DFT results

## Ru7 V6 in R-3m
DFT (PBEsol) results
DOS within ~0.4 eV of E_F: 1.075 states/eV per atom

## Al1 Ga2 N2 Sb1 in P3m1
PET-MAD-S 1.6 (machine-learned potential) results
V/N: 16.2 Å3/atom

## AgCuCdSiTe4 in I-4
hybrid DFT (HSE06) results
formation energy: -0.29 eV/atom

## Cd1 Co1 Se2 in P-4m2
optB88-vdW results
remark: not the ground state
largest atomic spin magnetic moment: 2.324 μB

## S4 Se2 Ta1 W2 in P3m1, (0001) biaxial strain, ε = +0.75%
rev-vdW-DF2 results
V/N: 20.0 Å3/atom

## BaPd2S4 in P21/m, -0.8% biaxial strain in the (001) plane
PET-OMat-S (machine-learned potential) results
V/N: 22.8 Å3/atom

## Cd3 Pb1 S2 Te2 in R3m
MACE-MPA-0 (machine-learned potential) results
formation energy: -0.44 eV/atom

## Si3C4 in C2/m, +3% shear strain between [100] and [010]
DFT (LDA) results
theoretical lowest direct bandgap: 1.393 eV

## Cl in Pbca, at 6 GPa
r2SCAN+D3(BJ) results
V/N: 20.8 Å3/atom
observed: Cl (Cmce) at ambient pressure: volume = 29.12 Å³/atom (160 K, diffraction)

## Al3 Co1 Cu8 Ti4 in P4/mmm, external pressure of 16 GPa
DFT (r2SCAN) results
net magnetization: 0.30 Bohr magnetons per atom

## Al4 C1 Cl6 O1 in R3m, external pressure of 0.5 GPa
N12 results
theoretical lowest direct bandgap: 2.538 eV

## Ag2 Al1 Cu1 in P4/mmm
PET-OMat-S (machine-learned potential) results
V/N: 15.6 Å3/atom

## Ba1 La2 O6 Pb1 in R-3
B3PW91 results
theoretical band gap E_g: 4.09 eV

## Cr1 Ga1 Ir1 Ru1 in R3m
HSEsol results
remark: doubtful
theoretical band gap E_g: 0.26 eV

## Ta7Pt6 in R-3m
MACE-MPA-0 (machine-learned potential) results
V/N: 16.8 Å3/atom

## SrInAlF6 in P312
HSE06+BSE results
lowest direct exciton binding energy: 1.200 eV
spectral position of the lowest-energy bright exciton: 3.961 eV
n at 589 nm including e–h interaction: 1.751

## Ag2 Li2 S4 Ti1 in I-42m, uniaxially strained by +2% along [001]
DFT (PBEsol) results
median energy of optical transitions: 4.061 eV
E(ε) − E(0): 0.767 meV per atom
longitudinal stress in uniaxial tension (+) or compression (−): 0.676 GPa

## Ba3 Cu2 Mg2 Sb4 in P-3m1
PBE0 results
theoretical lowest direct bandgap: 1.895 eV

## AlGaIn6N6Sb2 in Cm
hybrid DFT (HSE06) results
theoretical band gap E_g: 0.00 eV

## Zr8CoNiGa2 in P422
DFT (r2SCAN) results
formation energy: -0.36 eV/atom

## Ca2 O4 Ti1 in P4122
DD-RSH-CAM results
theoretical band gap E_g: 6.56 eV

## Ba1 Mg1 O1 P2 Sr2 in I4mm
DFT (r2SCAN) results
V/N: 25.6 Å3/atom

## Fe3Co2Ni7 in C2, +2% biaxial strain in the (001) plane
PBEsol+SOC results
net magnetization: 1.32 Bohr magnetons per atom

## Mo1 Ni8 V1 in P4/m
BLYP results
remark: doubtful: it includes the strain energy of another functional's geometry
formation energy: -0.10 eV/atom

## Fe3GaCd2 in P4/mmm
DFT (r2SCAN) results
remark: doubtful
DOS within ~0.2 eV of E_F: 0.453 states/eV per atom
spin polarization ratio near the Fermi energy: -42.53 %

## TiFeSi2 in Fm-3m
PBEsol+SOC results
net magnetization: 0.49 Bohr magnetons per atom

## titanium sesquioxide in Ia-3
DFT (PBEsol) results
formation energy: -2.92 eV/atom
observed: Ti2O3 (α, R-3c): formation enthalpy = -1520 kJ/mol, or -3.15 eV/atom (298 K)

## Mo1 Si2 Zr2 in P4/mbm, +5.4% [110]/[001] shear strain
PBEsol+SOC results
DOS within ~0.2 eV of E_F: 0.373 states/eV per atom

## Ca1 Mn1 P2 W1 in I-4m2, uniaxially strained by -2% along [100]
PBEsol+DMFT results
largest long-lived d-shell local moment in the paramagnetic state: 2.202 μB
instantaneous d-shell moment (maximum over sites): 2.699 μB

## C3 Y4 in I-43d, external pressure of 1.5 GPa
DFT (LDA) results
V/N: 16.0 Å3/atom

## C6H4BBrO2 in C2/c
DFT (r2SCAN) results
remark: doubtful
harmonic mean of the directional hole effective masses: 2.925 m_e

## In1 Pb3 Pd2 in Fmm2
hybrid DFT (HSE06) results
theoretical band gap E_g: 0.00 eV